Simulation summary

Mn1 Ni5 [No. 189], (0001) plane strained biaxially by -2.25%, remaining dimensions unchanged by DFT-HSE06 -> theoretical band gap 0.0 eV
Cd1 Mg1 Pb2 Sn2 Te6 [No. 5] by DFT-r2SCAN -> density of states within about 0.4 eV of the Fermi level 0.093 states/eV per atom
C<sub>7</sub>H<sub>5</sub>P [No. 7] by r2SCAN+D3(BJ) (remark: doubtful) -> hole mass (harmonic mean over directions) 2.600 m_e
wurtzite-stannite MgCu<sub>2</sub>SiSe<sub>4</sub>, (010) plane strained biaxially by +3% by MACE-MPA-0 (machine-learned potential) -> volume 23 Å³ per atom [experiment: unstrained MgCu2SiSe4 (Pmn21): volume = 21.98 Å³/atom (293 K, diffraction)]
In2 Mg1 N4 Sn1 [No. 121] by DFT-HSE06 -> volume 15 Å³ per atom
antiperovskite Ca3SnO [Pm-3m], -0.75% biaxial strain in the (110) plane by DFT-r2SCAN -> volume 22 Å³ per atom [experiment: unstrained Ca3SnO (Pm-3m): volume = 22.59 Å³/atom (diffraction)]
Mn2FeGa [P4/mmm] by PBEsol+SOC -> net moment 1.4 μB per atom [experiment: Mn2FeGa (tetragonal Heusler (D0_22-type), I4/mmm): saturation moment per atom = 0.1775 μB (5 K, magnetometry)]
Al2 Co1 [No. 139], lattice fixed to that of RuAl<sub>2</sub> by DFT-r2SCAN -> mean distance to the nearest neighbour 2.565 Å, mean distance from the Co site to its 14 nearest neighbours 2.774 Å
bismuth nickel oxide [No. 161] by PBEsol+DMFT -> largest lasting moment of a d shell in the paramagnet 0.621 μB, largest instantaneous moment of a d shell 1.382 μB, mass enhancement of the quasiparticles 2.651
TiTa2SnS8 [P2/m] by rVV10 (remark: without LO-TO splitting) -> top optical phonon 346 cm⁻¹
ZrSeS4 [P2/m] by r2SCAN+D3(BJ) -> hole mass (harmonic mean over directions) 0.223 m_e, shear modulus (Hill average) 24.22 GPa, Young's modulus (Hill average) 59.58 GPa, Poisson's ratio (Hill average) 0.230
TiNiGa [P-62m] by DFT-r2SCAN -> density of states within about 0.2 eV of the Fermi level 0.551 states/eV per atom